First-principles data

compound; space group; case; theory; remark; result; experiment
fluorite CdF₂; Fm-3m, No. 225; -; GW (G0W0 from PBE); -; calculated lowest direct bandgap 6.132 eV; smallest direct gap = 8.4 eV
CrNbCN; P3m1, No. 156; under biaxial strain of +2% in the (11-20) plane; r2SCAN; -; "density of states within about 0.2 eV of the Fermi energy 0.157 states/eV per atom; strain energy Es 16.04 meV per atom; avg. in-plane stress (+ = tension) 13.23 GPa"; -
WS2; -; sheet; PBEsol; -; calculated E_gap 1.94 eV; -
PbSnGeSi; Pmm2, No. 25; under biaxial strain of +3% in the (001) plane; SCAN; -; density of states within about 0.4 eV of the Fermi energy 0.096 states/eV per atom; -
SnInAuO₄; Pmc2₁, No. 26; -; r2SCAN; -; V/N 13.2 Å3/atom; -
delta3-MoN; -; -1% strain applied along the [0001] axis; PBE; -; V/N 10.1 Å3/atom; unstrained MoN (P63mc): volume = 10.01 Å³/atom (diffraction)
GeSb₂Te₄; -; 2D sheet, uniaxial strain of +1% in the sheet plane, transverse to the shortest primitive vector, no Poisson relaxation; rSCAN; -; "strain energy Es 0.541 meV per atom; uniaxial membrane stress (negative in compression) 0.857 N/m"; -
MnFe2Ni3; Pmmm; +1.5% biaxial strain in the (100) plane; PET-OMat-S (machine-learned potential); -; V/N 11.7 Å3/atom; -
Cu₂Ag₃Cl₅; C2/m, No. 12; under biaxial strain of -1% in the (010) plane; PBEsol; -; "lattice parameter a 13.03 angstrom; lattice constant b 4.133 angstrom; c 8.779 angstrom; D_calc 4.998 g/cm3; ⟨dNN⟩ 2.391 angstrom; shortest Cl–X distance (X in the first shell) 2.276 angstrom"; -
MgZn2-type Ru₂Sc; -; -; PET-OMat-S (machine-learned potential); -; V/N 16.4 Å3/atom; -
AlMn₂B₂ MAB phase; -; -; WC; -; net magnetization 0.14 μB per atom; -
NiIrRu₂; P-6m2, No. 187; -; PET-OMat-S (machine-learned potential); -; "shear modulus (VRH average) 128.5 GPa; Hill-averaged Young's modulus 333.7 GPa; elastic stiffness c11 476.3 GPa; elastic stiffness c12 181.5 GPa; elastic stiffness c13 172.9 GPa; elastic stiffness c33 474.3 GPa"; -
SbFeO₂F₂; C2/c, No. 15; -; LDA; doubtful: the k-points may have missed a band edge, or a crossing of bands; calculated E_gap 0.72 eV; -
W₃NbSe₈; Imm2, No. 44; under biaxial strain of -1% in the (010) plane; GFN1-xTB (tight binding); -; V/N 18.2 Å3/atom; -
tetragonal perovskite TiBaO₃; -; -0.5% strain applied along the [001] axis; vdW-DF-cx; -; "strain energy Es 0.137 meV per atom; axial stress under uniaxial loading (tensile positive) -0.696 GPa"; -
zinc-blende InP; F-43m, No. 216; -1% strain applied along the [110] axis; PBE; -; "strain energy Es 0.701 meV per atom; axial stress under uniaxial loading (tensile positive) -0.847 GPa"; -
Pd3P; Pnma; -; PBEsol; -; density of states within about 0.4 eV of the Fermi energy 0.384 states/eV per atom; -
MgZn2Se3; P3m1; -; MACE-MPA-0+D3(BJ) (machine-learned potential); -; elastic stiffness c44 16.43 GPa; -
Ni₆PtMn; Fm-3m, No. 225; +2.25% strain applied along the [001] axis; PBE; -; "density of states within about 0.2 eV of the Fermi energy 1.140 states/eV per atom; largest single-site spin moment (m_max) 3.405 Bohr magnetons"; -
α-Ga4GeO8; C2/m; +4.5% shear strain between [010] and [001]; LDA; -; electron band mass 0.26 m₀; -
AlGa₃In₂N₆; Pm, No. 6; under biaxial strain of -1.5% in the (001) plane; GFN1-xTB (tight binding); -; V/N 13.9 Å3/atom; -
BiCuO₂; R-3m, No. 166; keeping the NaBiO₂ lattice; PBE; -; "⟨dNN⟩ 2.489 angstrom; mean bond length between the Cu site and its 6 nearest neighbours 2.517 angstrom"; -
W₂MoO₉; Cmmm, No. 65; +3% strain applied along the [001] axis; PBEsol; -; calculated E_gap 0.21 eV; -
CeTh₂O₆; Immm, No. 71; -0.8% strain applied along the [001] axis; r2SCAN+D4; -; calculated E_gap 2.21 eV; -
BAlN₂; P3m1, No. 156; -; PBE; -; V/N 8.4 Å3/atom; -
ordered PbZr₀.₅Hf₀.₅O₃; Fm-3m, No. 225; -; MACE-MPA-0 (machine-learned potential); -; V/N 14.6 Å3/atom; -
RuPbO₃; I4/mcm, No. 140; -; WC; -; net magnetization 0.24 μB per atom; -
AgTi₃; Pm-3m, No. 221; under biaxial strain of +2% in the (001) plane; PET-OMat-S (machine-learned potential); -; "strain energy Es 3.760 meV per atom; avg. in-plane stress (+ = tension) 1.747 GPa"; -
n = 2 Ruddlesden–Popper Ti₂Sr₃O₇; -; -; PBE; -; electron band mass 0.62 m₀; -
ordered YSc₀.₅Al₀.₂₅In₀.₂₅N₂; Pm, No. 6; -; PBE; -; "lattice parameter a 5.779 angstrom; lattice constant b 3.344 angstrom; c 10.90 angstrom; D_calc 5.606 g/cm3; ⟨dNN⟩ 2.289 angstrom; conventional-cell β 100.5 degrees"; -
TiSiO₄; Cmmm, No. 65; -; PET-MAD-S 1.6 (machine-learned potential); -; lowest optical-branch frequency at the BZ center (negative for an imaginary mode) 115.2 cm^-1; -
Ga₈Hg₈Co₃Sm₄; P4/mmm, No. 123; -; PBE; -; E_f -0.25 eV/atom; -